DFT results

formula  symmetry  system  functional  remark  result  experiment
AlHg3  I4/mmm  -  PBEsol  -  lattice constant a 4.228 Å; lattice constant c 9.780 Å; density 11.94 g/cm³; mean distance to the nearest neighbour 2.990 Å  -
MnInF4  I4/mcm  -  PBE+U  -  lattice constant a 5.527 Å; lattice constant c 12.72 Å  -
orthorhombic perovskite sodium magnesium fluoride  -  -  PBEsol  -  lattice constant a 5.495 Å; lattice constant b 7.654 Å; lattice constant c 5.348 Å; density 3.079 g/cm³; mean distance to the nearest neighbour 2.044 Å; shortest distance from Na to its first shell of neighbours 2.289 Å  a = 5.503 Å (291 K, X-ray powder diffraction, on the paper's own axes), density 3.03 g/cm³ (neighborite, measured specific gravity)
HfSi3C2Ge2  P3m1  -  PBE  -  lattice constant a 3.134 Å; lattice constant c 14.15 Å; density 5.961 g/cm³; mean distance to the nearest neighbour 2.149 Å; shortest distance from Ge to its first shell of neighbours 2.429 Å; longest distance from Ge to its first shell of neighbours 2.707 Å  -
AlBNP  P3m1  -  rev-vdW-DF2  -  lattice constant a 3.024 Å; lattice constant c 13.67 Å; density 2.539 g/cm³; mean distance to the nearest neighbour 1.886 Å  -
manganese gallium selenide (MnGa2Se4)  I-42m  -  PBE  -  lattice constant a 5.528 Å; lattice constant c 11.69 Å; density 4.742 g/cm³; mean distance to the nearest neighbour 2.474 Å  -
Fe6V6NbC8  P6/m  -  PBE  -  lattice constant a 9.092 Å; lattice constant c 2.795 Å  -
W2MoGe3Si3  Cm  -1.5% uniaxial strain along [001]  PBEsol  -  lattice constant a 7.987 Å; lattice constant b 4.611 Å; lattice constant c 7.863 Å; density 10.10 g/cm³; mean distance to the nearest neighbour 2.592 Å; shortest distance from W to its first shell of neighbours 2.564 Å  -
TiHfSr2O6  Pmm2  -1.2% (001) biaxial strain  PBEsol  -  lattice constant a 3.963 Å; lattice constant b 7.837 Å; lattice constant c 4.104 Å; density 6.482 g/cm³; mean distance to the nearest neighbour 2.074 Å; shortest distance from Ti to its first shell of neighbours 1.830 Å  -
MgZn  P-6m2  -  LDA  -  lattice constant a 2.998 Å; lattice constant c 4.371 Å; density 4.378 g/cm³; mean distance to the nearest neighbour 2.788 Å; shortest distance from Zn to its first shell of neighbours 2.788 Å; longest distance from Zn to its first shell of neighbours 2.998 Å  -
WMoTe4  P-3m1  -  rev-vdW-DF2  -  lattice constant a 3.535 Å; lattice constant c 28.17 Å; density 8.607 g/cm³; mean distance to the nearest neighbour 2.734 Å  -
Sn3Se4S2  -  2D sheet, uniaxial ΔL/L0 = +1% along the in-plane direction orthogonal to a shortest lattice vector  r2SCAN  -  lattice constant a 6.530 Å; lattice constant b 11.45 Å; mean distance to the nearest neighbour 2.639 Å; height between the outermost atoms 3.170 Å; shortest distance from S to its first shell of neighbours 2.592 Å; longest distance from S to its first shell of neighbours 2.597 Å  -
In4As3P  P-43m  -  PBEsol  -  lattice constant a 6.037 Å; density 5.397 g/cm³; mean distance to the nearest neighbour 2.592 Å  -
NiCo2Fe3  Cmmm  -0.75% (010) biaxial strain  PBE  -  lattice constant a 3.878 Å; lattice constant b 11.81 Å; lattice constant c 2.982 Å; density 8.364 g/cm³; mean distance to the nearest neighbour 2.447 Å; shortest distance from Co to its first shell of neighbours 2.447 Å  -
Ti2NiFeO6  R3  +1% (0001) biaxial strain  PBE  -  lattice constant a 5.142 Å; lattice constant c 13.77 Å; density 4.838 g/cm³; mean distance to the nearest neighbour 1.938 Å; shortest distance from Ni to its first shell of neighbours 2.076 Å; longest distance from Ni to its first shell of neighbours 2.132 Å  -
Ga3In3S2Se4  Cm  -2.25% (001) biaxial strain  PBE+D3(BJ)  -  lattice constant a 15.95 Å; lattice constant b 3.753 Å; lattice constant c 11.91 Å; density 5.198 g/cm³; mean distance to the nearest neighbour 2.496 Å; shortest distance from Se to its first shell of neighbours 2.481 Å  -
MgZn2O3  Cm  -2% biaxial strain in the (001) plane  PBE  -  lattice constant a 16.74 Å; lattice constant b 3.232 Å; lattice constant c 5.348 Å; density 4.661 g/cm³; mean distance to the nearest neighbour 1.979 Å; shortest distance from Mg to its first shell of neighbours 1.961 Å  -
Sn3GeO4  Cm  -  rev-vdW-DF2  -  lattice constant a 5.025 Å; lattice constant b 4.622 Å; lattice constant c 11.83 Å; density 5.956 g/cm³; mean distance to the nearest neighbour 2.081 Å; β of the conventional cell 91.31 °  -
CoMn2Li2O8  C2/m  +1% (001) biaxial strain  PBEsol  doubtful  lattice constant a 9.745 Å; lattice constant b 5.652 Å; lattice constant c 5.867 Å; density 3.928 g/cm³; mean distance to the nearest neighbour 1.857 Å; shortest distance from O to its first shell of neighbours 1.825 Å  -
AlGaO3  R3c  +1% uniaxial strain along [0001]  PBEsol  -  lattice constant a 4.883 Å; lattice constant c 13.34 Å; density 5.234 g/cm³; mean distance to the nearest neighbour 1.889 Å; shortest distance from O to its first shell of neighbours 1.881 Å; longest distance from O to its first shell of neighbours 2.095 Å  -
Sn3Ge4Si5  P3m1  -1% (0001) biaxial strain  PBEsol  -  lattice constant a 4.034 Å; lattice constant c 20.33 Å; density 4.562 g/cm³; mean distance to the nearest neighbour 2.453 Å; shortest distance from Si to its first shell of neighbours 2.368 Å; longest distance from Si to its first shell of neighbours 2.523 Å  -
Bi4AsO4Br  C2/m  -3% uniaxial deformation along [100]  PBE  -  lattice constant a 12.54 Å; lattice constant b 3.956 Å; lattice constant c 8.189 Å; density 8.877 g/cm³; mean distance to the nearest neighbour 2.431 Å; shortest distance from Br to its first shell of neighbours 3.322 Å  -
Hf3CN2  P6_322  +0.8% (0001) biaxial strain  r2SCAN  -  lattice constant a 5.525 Å; lattice constant c 5.442 Å; density 13.29 g/cm³; mean distance to the nearest neighbour 2.289 Å; shortest distance from C to its first shell of neighbours 2.289 Å; longest distance from C to its first shell of neighbours 2.289 Å  -
FeCaF4  I4/mcm  -2.4% (001) biaxial strain  PBEsol  -  lattice constant a 5.207 Å; lattice constant c 10.78 Å; density 3.906 g/cm³; mean distance to the nearest neighbour 2.051 Å; shortest distance from Fe to its first shell of neighbours 2.000 Å; longest distance from Fe to its first shell of neighbours 2.000 Å  -
W5Ti2  Fmmm  +2% uniaxial deformation along [100]  PBEsol  -  lattice constant a 3.209 Å; lattice constant b 4.463 Å; lattice constant c 30.91 Å; density 15.23 g/cm³; mean distance to the nearest neighbour 2.723 Å; shortest distance from W to its first shell of neighbours 2.712 Å  -
AlGaIn2O6  P-6m2  +1.6% uniaxial deformation along [0001]  PBE  -  lattice constant a 3.314 Å; lattice constant c 12.32 Å; density 5.987 g/cm³; mean distance to the nearest neighbour 1.995 Å; shortest distance from O to its first shell of neighbours 1.910 Å; longest distance from O to its first shell of neighbours 2.212 Å  -
BaSrIrO4  I4mm  -  PBEsol  -  lattice constant a 3.945 Å; lattice constant c 12.89 Å; density 7.965 g/cm³; mean distance to the nearest neighbour 2.152 Å; shortest distance from O to its first shell of neighbours 1.978 Å; longest distance from O to its first shell of neighbours 2.072 Å  -
PbMnCa  Imm2  -  PBE  -  lattice constant a 4.742 Å; lattice constant b 23.35 Å; lattice constant c 8.310 Å  -
GaInPAs  Pmn2_1  +1% (001) biaxial strain  PBE  -  lattice constant a 4.181 Å; lattice constant b 8.352 Å; lattice constant c 5.792 Å; density 4.770 g/cm³; mean distance to the nearest neighbour 2.465 Å; shortest distance from As to its first shell of neighbours 2.502 Å  -
GaAlAs2  Cm  -  PBEsol  -  lattice constant a 14.91 Å; lattice constant b 4.015 Å; lattice constant c 9.579 Å; density 4.451 g/cm³; mean distance to the nearest neighbour 2.459 Å  -
CuPt-type GaInAs2  -  +3% (0001) biaxial strain  PBEsol  -  lattice constant a 4.280 Å; lattice constant c 20.10 Å; density 5.224 g/cm³; mean distance to the nearest neighbour 2.526 Å; shortest distance from As to its first shell of neighbours 2.452 Å; longest distance from As to its first shell of neighbours 2.641 Å  -
SnO  Cmc21  at 2 GPa  PBE+D3(BJ)  -  lattice constant a 4.595 Å; lattice constant b 4.965 Å; lattice constant c 11.55 Å; density 6.789 g/cm³; mean distance to the nearest neighbour 2.162 Å; shortest distance from Sn to its first shell of neighbours 2.162 Å  SnO (Cmc21): a = 5, b = 5.72, c = 11.12 Å (diffraction, on the paper's own axes); SnO (tetragonal, P4/nmm) at ambient pressure: density 6.45 g/cm³ (298 K)